How well do first-principles methods describe EuCuAs (P63/mmc)?

### Net moment
| source | value | notes |
|---|---|---|
| r2SCAN | 2.333 μB/atom | calculated |
| r2SCAN+rVV10 | 2.333 μB/atom | calculated |
| expt. | 2.333 μB | saturation moment per atom, hexagonal Ni2In-type, single crystal, in a saturating field, 2 K, vibrating sample magnetometry |
| expt. | 2.353 μB | saturation moment per atom, hexagonal BeZrSi-type, single crystal, in a saturating field, 2 K, magnetometry |

### Lattice constant a
| source | value | notes |
|---|---|---|
| LDA | 4.105 Å | calculated |
| expt. | 4.233 Å | hexagonal Ni2In-type, 20 K, powder neutron diffraction |
| expt. | 4.26 Å | hexagonal BeZrSi-type, single crystal, single-crystal X-ray diffraction |
| expt. | 4.254 Å | - |
| expt. | 4.253 Å | powder XRD |

### Band gap
| source | value | notes |
|---|---|---|
| r2SCAN+rVV10 | 0.00 eV | calculated |
| HSE06 | 0.00 eV | calculated |
| r2SCAN | 0.00 eV | calculated |
| expt. | 0 eV | hexagonal BeZrSi-type, metallic, no gap |

### Lattice constant c
| source | value | notes |
|---|---|---|
| LDA | 7.94 Å | calculated |
| expt. | 8.235 Å | hexagonal Ni2In-type, 20 K, powder neutron diffraction |
| expt. | 8.261 Å | powder XRD |